HSE06 predicts that ZnGaAsS(11-20) in R3m (5.9 Å thin film) has a calculated minimum direct band gap of 1.976 eV. r²SCAN gives In3Al2P3Sb2(010) in Cm (4.2 Å thin film) a calculated minimum direct band gap of 2.099 eV. r²SCAN gives Ba4GeBr4(010) in C2/m (9.5 Å thin film) a calculated minimum direct band gap of 0.720 eV. BEEF-vdW predicts that ilmenite ZnSnO3(11-20) (10.6 Å thin film) has a calculated minimum direct band gap of 1.557 eV. In the lab, bulk ZnSnO3 (R-3) shows a band gap of 3.7 eV (powder, optical absorption). PBEsol gives the (010) surface of TlF in Pmmn (4.4 Å film) a calculated minimum direct band gap of 3.614 eV. sX-LDA gives the (11-20) surface of InSbTe2 in R3m (8.6 Å film) a calculated minimum direct band gap of 0.610 eV. HSE06+D3 predicts that HgPF6Br in P1 has a calculated minimum direct band gap of 3.549 eV. HSE06 gives Cd4ZnSe2Te3(010) in Imm2 (4.4 Å thin film) a calculated minimum direct band gap of 2.505 eV.